| Crystal | Space group | Theory | Result | experiment |
|---|---|---|---|---|
| hexagonal MoSe<sub>2</sub> | P-6m2 | r²SCAN+rVV10 | hole effective mass in the ab plane 0.94 mₑ; m<sub>h</sub>* (∥ c) 2.9 mₑ | MoSe2 (P63/mmc): hole mass 0.6 m_e (monolayer, 80 K, micro-ARPES); MoSe2 (phase not stated): hole mass 0.75 m_e (monolayer, spin-resolved, heavier of two spin-split valence bands) |
| rock-salt CaSe | Fm-3m | r²SCAN+rVV10 shifted to the HSE06 gap | threshold energy for direct absorption of 10 per micrometer 4.09 eV; α<sub>direct</sub> at λ = 589 nm 0.00 per μm; ideal solar cell efficiency for a 0.5 μm thick absorber with direct absorption only 0.0 % | - |